DFT results

- Ta-Pd-Pt-Au compound TaPd4PtAu4 (Cmmm): DFT (r2SCAN) V/N 16.1 Å³/atom
- U-Pt compound U3Pt4 (R-3): DFT (r2SCAN) shear modulus μ 24 GPa, E-modulus 69 GPa
- Sc-Zr-Bi compound Sc3Zr2Bi3 (P63/mcm), (0001)-oriented surface: the study of adsorption in HSE06+D4 (starting from r2SCAN+rVV10's structures) energy of adsorption of CH3 from the D4-corrected HSE06 hybrid functional -0.42 eV
- MnTeO5 (P21/c): r2SCAN+U V/N 10.4 Å³/atom
- CsAg4I5 (cesium silver iodide) (P213): r2SCAN+rVV10 net magnetization 0.00 μB per atom
- RbKTi4W10Bi2 (P4/nmm): r2SCAN+rVV10 ΔH_f -0.12 eV per atom
- Zn6SbBrO12 (R-3): hybrid DFT (HSE06) calculated minimum direct band gap 2.21 eV, calculated E_g^SOC 2.03 eV
- InGa2AlAs4 (I-42m): hybrid DFT (HSE06) calculated minimum direct band gap 1.41 eV, calculated E_g^SOC 1.29 eV
- Mg3Co2Sc2O8 (magnesium cobalt scandium oxide) (Fmmm): hybrid DFT (HSE06) V/N 10.3 Å³/atom
- Pr-Cu-Sn compound Pr3Cu4Sn4 (Immm), (114)-oriented surface: DFT (r2SCAN) workfunction 3.80 eV
- spinel mercury thioindate: DFT (r2SCAN) V/N 23.4 Å³/atom; vs measured: volume 22.57 Å³/atom (diffraction)
- Ni-Al compound Ni5Al6 (Immm): DFT (r2SCAN) shear modulus μ 83 GPa, E-modulus 213 GPa